Simulation summary

With LDA, we obtain for the (010) surface of HfSiO4 (Cmmm) (13.0 Å film) an E$_{vac}$ − E$_{VBM}$ of 7.54 eV.
In the lab, GeS0.5Se0.5 (alloy, Pnma) shows an ionisation energy of 5.6 eV (XPS). With LDA, we obtain for an isolated sheet of ordered GeS$_{0.5}$Se$_{0.5}$ (P2$_{1}$/m) (thickness of 3 layers) an E$_{vac}$ − E$_{VBM}$ of 4.63 eV.
With LDA, we obtain for the (110) surface of rock-salt CaSe (Fm-3m) (8.4 Å film) an E$_{vac}$ − E$_{VBM}$ of 4.67 eV.
Measurements on CdSe (wurtzite, P63mc) find an ionisation energy of 6.5 eV. Calculations on a (10$\bar{1}$0)-oriented surface of wurtzite CdSe (slab thickness = 15.2 Å) with HSE06 yield an E$_{vac}$ − E$_{VBM}$ of 6.25 eV.
Calculations on a (11$\bar{2}$0)-oriented surface of hexagonal Li$_{3}$P (slab thickness = 8.5 Å) with PBE yield an E$_{vac}$ − E$_{VBM}$ of 3.92 eV.
Calculations on a (1 0 0)-oriented surface of CaH$_{4}$Mg (P2$_{1}$/m) (slab thickness = 17.3 Å) with PBE+D4 yield an E$_{vac}$ − E$_{VBM}$ of 5.84 eV.
Calculations on an isolated sheet of SSeSn (P2$_{1}$/m) (layer number N = 1) with HSE06+D3(BJ) yield an E$_{vac}$ − E$_{VBM}$ of 6.68 eV.
Calculations on a sheet of Re3Se4Cl (P-1) (2 layers) with r²SCAN+rVV10 yield an E$_{vac}$ − E$_{VBM}$ of 6.57 eV.
With PBE, we obtain for the (11-20) surface of GaInAsSb (R3m) (8.8 Å film) an E$_{vac}$ − E$_{VBM}$ of 4.73 eV.
Calculations on a (11$\bar{2}$0)-oriented surface of Be$_{3}$CdS$_{3}$Se (R3m) (slab thickness = 9.0 Å) with PBEsol yield an E$_{vac}$ − E$_{VBM}$ of 5.41 eV.
Calculations on a (110) film of InP (about 8 Å thick) with PBE yield an E$_{vac}$ − E$_{VBM}$ of 5.23 eV.
With PBEsol, we obtain for the (11-20) surface of MgCd2O3 (P3m1) (6.9 Å film) an E$_{vac}$ − E$_{VBM}$ of 5.71 eV.
Calculations on a (11$\bar{2}$0)-oriented surface of CCdSeZr (P3m1) (slab thickness = 4.0 Å) with PBE0@PBE yield an E$_{vac}$ − E$_{VBM}$ of 4.96 eV.
Experimentally, S2W (R3m) has an ionisation energy of 5.74 eV (film, 1 layer). With rev-vdW-DF2, we obtain for an isolated sheet of rhombohedral S$_{2}$W (layer number N = 1) an E$_{vac}$ − E$_{VBM}$ of 5.85 eV.
With PBE+D3(BJ), we obtain for an isolated sheet of ordered GaTe$_{0.5}$Se$_{0.5}$ (P3m1) (layer number N = 1) (remark: doubtful) an E$_{vac}$ − E$_{VBM}$ of 5.41 eV.
Calculations on a (11$\bar{2}$0)-oriented surface of C$_{2}$Na$_{2}$Pt (P$\bar{3}$m1) (slab thickness = 4.5 Å) with PBE yield an E$_{vac}$ − E$_{VBM}$ of 2.98 eV.
Experiment gives SeSn (orthorhombic (GeS-type, Pnma)) an ionisation energy of 4.92 eV ((100) face, XPS secondary cut-off). Calculations on an isolated sheet of α-SeSn (Pnma) (layer number N = 1) with LDA yield an E$_{vac}$ − E$_{VBM}$ of 4.38 eV.
Calculations on an isolated sheet of ordered Cd$_{0.5}$Zn$_{0.5}$Cl$_{2}$ with PBE yield an E$_{vac}$ − E$_{VBM}$ of 7.88 eV.
With PBE, we obtain for a (0 1 0)-oriented surface of O$_{6}$Pb$_{2}$TaY (Amm2) (slab thickness = 12.4 Å) an E$_{vac}$ − E$_{VBM}$ of 5.72 eV.
With HSE06@PBE, we obtain for a (110) film of ZrSnS4 (about 8 Å thick ({100} on the underlying cubic axes), with Te for the outermost S) an E$_{vac}$ − E$_{VBM}$ of 6.06 eV.
Calculations on the (010) surface of HfZrO4 (Pmmn) (3.6 Å film) with HSE06@PBE yield an E$_{vac}$ − E$_{VBM}$ of 7.31 eV.
With PW91, we obtain for the (11-20) surface of NaHFCl (R3m) (4.1 Å film) an E$_{vac}$ − E$_{VBM}$ of 7.37 eV.
Calculations on a (001) slab of MgS (~10 Å thick, outermost Mg replaced by Zn) with PBE yield an E$_{vac}$ − E$_{VBM}$ of 5.65 eV.
Calculations on a (10$\bar{1}$0)-oriented surface of wurtzite MgTe (slab thickness = 4.0 Å) with PBE yield an E$_{vac}$ − E$_{VBM}$ of 5.72 eV.